Calculations on V_O⁰ in α-PbO2-type germanium oxide (cell size N_atoms = 24) with PBEsol yield an average outward breathing displacement of the defect's nearest neighbours of -0.058 Å and a displacement d_max of the most displaced host atom of 0.385 Å.
Calculations on W_Nb in NbSb₂ (niobium diantimonide) (C2/m) (25% W substitution) with PBE yield an a-axis length of 10.29 Å, a b of 3.677 Å, a unit-cell edge length c of 8.334 Å, an average of the 9 shortest interatomic distances from the doping site of 2.921 Å and an atomic volume change ΔΩ/Ω_0 of -1.275 %.
With PBE, we obtain for P_S (site 3 of 5) in a sheet of HfSn₂S₅Se (10% P substitution) an electron work function of 6.24 eV.
With r2SCAN+SOC, we obtain for the (100) surface of Nb4CN2 (I-4m2) (6.6 Å film) an electron work function of 3.29 eV.
With SevenNet-l3i5 (machine-learned potential), we obtain for V_Ta⁰ in TaWSe₄ (P6̄m2) (24-atom simulation cell, with respect to the elemental phases) (remark: doubtful: it includes the strain energy of another functional's geometry) a formation energy E_f of 3.41 eV.
Calculations on a (001) film of OsSe2 (about 9 Å thick) with PBE yield a VBM depth below vacuum of 4.74 eV.
Calculations on Pt₁₀AuAlAsP (Pmm2) with PBE yield a mean interatomic distance between arsenic and its 8 nearest neighbouring atoms of 2.531 Å.
Calculations on Li₂Zn₂SbP (P4̄m2) with r2SCAN yield a volume of 18.3 Å³ per atom.
Calculations on the PdAu₂ (001) surface (I4/mmm) (17.8 Å slab) with PBEsol (remark: doubtful: it includes the strain energy of another functional's geometry) yield a surface formation energy of 1.31 J/m^2.
Calculations on V_Al⁰ (site 1 of 3) in Ti₆GaAl₅ (C2/m) (36-atom simulation cell, with respect to the elemental phases) with PBEsol yield a formation energy E_f of 2.77 eV.
Calculations on In_Pd in PdNi (R3̄m) (6.25% In substitution) with PBEsol yield an a-axis length of 2.660 Å, a unit-cell edge length c of 12.56 Å, an average of the 12 shortest interatomic distances from the doping site of 2.659 Å and an atomic volume change ΔΩ/Ω_0 of 1.055 %.
With r2SCAN, we obtain for α-germanium(II) selenide a calculated E_g (direct) of 1.091 eV. In the lab, GeSe (Pnma) shows a smallest direct gap of 1.15 eV (single crystal, room-temperature absorption).
With PET-OMat-S (machine-learned potential), we obtain for W₂GeSi₃ (Amm2) a lowest zone-center optical phonon frequency (negative if imaginary) of 137.0 cm⁻¹.
Calculations on the orthorhombic dicadmium stannate (010) surface (10.0 Å slab) with LDA yield an electron affinity of 5.63 eV.
Calculations on a 2D sheet of 3R-molybdenum(IV) selenide (R3m) (N = 2 layers) with PBE0@PBE yield a calculated VBM–CBM gap of 2.26 eV. As measured, MoSe2 (3-layer polytype, R3m) has an optical gap of 1.51 eV (nanostructure, 2 layers, photoluminescence).
Calculations on a slab cut parallel to the (100) plane of NbWGe₂Si₂ (film thickness ~12 Å, plane indexed on the ordered lattice, V replacing the outermost Ge atoms) with rev-vdW-DF2 yield an electron work function of 4.29 eV.
With PET-OMat-S (machine-learned potential), we obtain for Te_Sb in Al₄P₂AsSb (R3m) (site fraction 1/4) a substitution energy of -0.42 eV.
Calculations on Ga₄SbAs₃ (P4̄3m) with SCAN yield a volume of 24.2 Å³ per atom.
With PBEsol, we obtain for the HfTiGe₂Si₂ (110) surface (F222) (4.3 Å slab) an electron work function of 4.14 eV.
With PW91, we obtain for V_Sb⁰ in Cu₄SbAs (P4mm) (cell size N_atoms = 24) a near-Fermi-level density of states (DOS, window half-width ≈ 0.4 eV) of 0.343 states/eV per atom.
Calculations on the (11-20) surface of K4ZnP2 (R-3m) (14.2 Å film) with PBE+D3 (remark: doubtful: it includes the strain energy of another functional's geometry) yield a surface formation energy of 0.41 J/m^2.
Calculations on N_Cl⁰ in H₁₂CrN₄Cl₂I (C2/m) (40-atom simulation cell, with respect to the elemental phases) with SevenNet-l3i5 (machine-learned potential) (remark: doubtful: it relaxed to a cell whose proportions differ from the given one's by over 8%) yield a formation energy E_f of 3.85 eV.
Calculations on a (110) film of AlN (about 9 Å thick) with PBE yield an electron affinity of 3.48 eV.
With PBE, we obtain for N_O (site 4 of 4) in LaYNb₂O₈ (C2) (site fraction 1/16) a net magnetic moment of the simulation cell (spin only) of 1 μB.
With PBE+D3(BJ), we obtain for CdHgZnTe₃ (P3m1) a direction-averaged hole mass m_h (harmonic mean) of 0.083 m_e.
Calculations on the scrutinyite-type tin(IV) oxide (001) surface (10.6 Å slab) with r2SCAN yield an electron affinity of 6.74 eV. In experiments on SnO2 (P42/mnm), the electron affinity is 4.8 eV.
With PBE, we obtain for TiCoCu₂ (Pmmm) a near-Fermi-level density of states (DOS, window half-width ≈ 0.2 eV) of 0.641 states/eV per atom, a Fermi velocity averaged over the Fermi surface of 3.080 10⁵ m/s, a spin polarisation near the Fermi level of -23.32 % and a largest single-site spin moment (m_max) of 0.738 μB.
Calculations on V_Al⁰ in RuAl₂B₆ (R3̄m) (cell size N_atoms = 36) with PBE yield an average outward breathing displacement of the defect's nearest neighbours of 0.018 Å and a displacement d_max of the most displaced host atom of 0.221 Å.
With LAK, we obtain for the MgBe₂As₂ (112̄0) surface (P3̄m1) (7.5 Å slab) an electron affinity of 3.46 eV.
With r2SCAN+SOC, we obtain for W substituting for Mo (site 2 of 2) in δ-MoN (P63mc) (1 in 16) (remark: doubtful: it includes the strain energy of another functional's geometry) a substitution energy of 0.50 eV.
With r2SCAN, we obtain for As substituting for Ge (next to 2 Ge and 8 Mo) in Mo5Ge3 (I4/mcm) (16.7% As) a near-Fermi-level density of states (DOS, window half-width ≈ 0.4 eV) of 0.666 states/eV per atom.
With PBE+D3(BJ), we obtain for a 2D sheet of Pt₃SeS₅ (R3) (1 ML) an average nearest-neighbor distance ⟨d_NN⟩ of 2.405 Å, a vertical distance between the top and bottom atoms of 2.627 Å and an a-axis length of 6.173 Å.